DFT results

formula & symmetry & case & theory & remark & result & experimental value \\
\hline
V$_{3}$Si$_{2}$ & #127 & - & PET-MAD-S 1.6 (machine-learned potential) & - & modulus of rigidity (Hill average) 117.6 GPa; aggregate Young's modulus Y (VRH) 288.8 GPa; elastic stiffness coefficient c$_{11}$ 329.3 GPa; elastic stiffness coefficient c$_{12}$ 136.4 GPa; elastic stiffness coefficient c$_{13}$ 96.57 GPa; elastic stiffness coefficient c$_{33}$ 285.3 GPa & - \\
ordered MgS$_{0.5}$Te$_{0.5}$ & #160 & neutral vacancy on the Mg sublattice (V$_{Mg}$) (next to 1 S and 3 Te), periodic cell with 64 atoms & r²SCAN50 & doubtful & computed max. energy gap near E$_{F}$ 2.974 eV & - \\
MgCu$_{2}$SiS$_{4}$ & #31 & Re atom occupying a Cu lattice site (Re$_{Cu}$), substituted fraction x = 1/8 & r2SCAN meta-GGA & - & computed max. energy gap near E$_{F}$ 0.526 eV; computed energy separation between the highest filled and lowest empty states 0.526 eV & undoped MgCu2SiS4 (Pmn21): band gap = 3.2 eV (powder, UV/Vis/NIR diffuse reflectance) \\
Sc$_{3}$P & #62 & (0 1 0) slab, 4.1 Å slab & GGA-PBEsol & - & electron work function 3.18 eV & - \\
hexagonal Ni$_{3}$Sn & - & Sb atom occupying a Sn lattice site (Sb$_{Sn}$), substituted fraction x = 1/6 & TM & - & DOS near E$_{F}$ (about ±0.4 eV) 0.821 states/eV per atom & - \\
In$_{2}$Ga$_{3}$As$_{3}$Sb$_{2}$ & #8 & (0 1 0) slab, 4.2 Å slab & GGA-PBEsol & - & computed direct gap E$_{g}$,dir 1.435 eV & - \\
TiPtAuCu & #119 & (1 0 0) slab, 9.7 Å slab & r2SCAN meta-GGA & - & surface energy per unit area 1.89 J/m² & - \\
HMnCl3 & P-1 & neutral Mn vacancy, 30-atom cell & HISS & not the ground state & computed max. energy gap near E$_{F}$ 2.099 eV; computed energy separation between the highest filled and lowest empty states 0.698 eV; net spin magnetization integrated over the cell 23 μB; highest spin magnetic moment among all atomic sites 4.594 μB & - \\
Co$_{3}$PdNi & #63 & (0 1 0) slab, 11.2 Å slab & PBEsol+DMFT & - & largest long-lived d-shell local moment in the paramagnetic state 1.186 μB; maximum equal-time d-shell moment 1.735 μB; ratio of the quasiparticle effective mass to the band mass 2.583 & - \\
Zr$_{2}$In & #194 & neutral H in an interstitial position (H$_{i}$), Zr-rich limit, 36-atom supercell & PET-MAD-S 1.6 (machine-learned potential) & - & formation energy E$_{f}$ -0.48 eV & - \\
LaCoGeN & #129 & (1 0 0) slab, 9.6 Å slab & rev-vdW-DF2 & - & DOS near E$_{F}$ (about ±0.2 eV) 0.551 states/eV per atom & - \\
Ba2Sr2Cu & P4/mmm & neutral Cu interstitial, 30-atom cell & GGA-PBEsol & - & DOS near E$_{F}$ (about ±0.4 eV) 1.061 states/eV per atom & - \\
Co$_{2}$Ag$_{2}$Cu$_{3}$ & #12 & (0 0 1) slab, 11.8 Å slab & GGA-PBEsol & - & total magnetic moment per atom 0.48 μ_B/atom & - \\
Sr3ZrAl2O9 & P-3m1 & - & HSE06 hybrid DFT & - & DOS near E$_{F}$ (about ±0.4 eV) 0.392 states/eV per atom & - \\
AgCu & #65 & (0 0 1) slab, 12.4 Å slab & r2SCAN meta-GGA & - & DOS near E$_{F}$ (about ±0.2 eV) 0.306 states/eV per atom & - \\
SnGeSb$_{3}$O$_{10}$ & #5 & - & r2SCAN meta-GGA & - & mass per unit volume 6.270 g cm⁻³; average nearest-neighbour interatomic distance 1.980 angstrom; length of lattice vector a 5.360 angstrom; unit-cell edge length b 14.21 angstrom; lattice constant c 5.009 angstrom; ∠(a, c) of the conventional cell 95.94 degrees & - \\
YScPt & P-62m & (10-10) surface, 12.2 Å film & r²SCAN+SOC & - & DOS near E$_{F}$ (about ±0.2 eV) 1.044 states/eV per atom & - \\
La$_{2}$NiPtPd$_{4}$B & #107 & - & WC & - & DOS near E$_{F}$ (about ±0.4 eV) 0.383 states/eV per atom & - \\
Cu2MnGeTe4 & Fmm2 & - & GGA-PBEsol & - & total magnetic moment per atom 0.55 μ_B/atom & - \\
SrTa3O6 & R3m & K substituting for Sr, 1 in 5 & HSE06 hybrid DFT & doubtful: the cell isn't fully relaxed & substitution energy -0.01 eV & - \\
In$_{2}$GaSb$_{3}$ & #156 & Ge atom occupying a Sb lattice site (Ge$_{Sb}$) (site 4 of 6), substituted fraction x = 1/18 & HSE06 hybrid DFT & - & computed energy separation between the highest filled and lowest empty states 0.000 eV & - \\
Al$_{4}$In$_{2}$PSb$_{5}$ & #39 & - & BEEF-vdW & doubtful: it includes the strain energy of another functional's geometry & alloy formation enthalpy from the Pmm2 parent compounds In$_{6}$PSb$_{5}$ and Al$_{6}$PSb$_{5}$ 6.231 meV atom⁻¹ & - \\
Ba$_{3}$Sr$_{3}$BiSb$_{2}$Cl$_{3}$ & #8 & - & GGA-PBEsol & - & V/N 36.0 Å³/atom & - \\
Ag$_{2}$Ga$_{2}$SeTe$_{3}$ & #5 & - & MS0 & - & electron band mass 0.06 m₀ & - \\
Rb$_{2}$CuVS$_{4}$ & #70 & (0 1 0) slab, 6.6 Å slab & HSE12s & - & computed E$_{gap}$ 2.37 eV & - \\
Ba$_{2}$ZnSi$_{3}$ & #69 & - & r2SCAN meta-GGA & - & length of lattice vector a 8.355 angstrom; unit-cell edge length b 10.27 angstrom; lattice constant c 14.47 angstrom & - \\
LaScAl2 & P4/mmm & - & MS-PBEl & doubtful: it includes the strain energy of another functional's geometry & formation energy per atom -0.40 eV per atom & - \\
lead hafnate & #167 & - & r2SCAN meta-GGA & - & V/N 13.8 Å³/atom & PbHfO3 (Pbam): volume = 13.97 Å³/atom (diffraction) \\
BaSrIn2I6 & R3 & - & DFT-LDA & - & V/N 44.3 Å³/atom & - \\
HfZr$_{2}$S$_{2}$Te$_{2}$Se$_{2}$ & #8 & - & TM & doubtful: it includes the strain energy of another functional's geometry & alloy formation enthalpy from the Cm parent compounds HfZr$_{2}$S$_{2}$Se$_{4}$ and HfZr$_{2}$S$_{2}$Te$_{4}$ 3.257 meV atom⁻¹ & - \\
ordered Sn$_{0.125}$Ge$_{0.75}$Si$_{0.125}$ & #82 & As atom occupying a Ge lattice site (As$_{Ge}$) (site 2 of 3), substituted fraction x = 1/24 & HSE06 hybrid DFT & doubtful & substitution energy 0.57 eV & - \\
Ti$_{2}$Ru$_{3}$Ga & #164 & (10$\bar{1}$0) slab, 11.1 Å slab & r2SCAN meta-GGA & - & surface energy per unit area 2.70 J/m² & - \\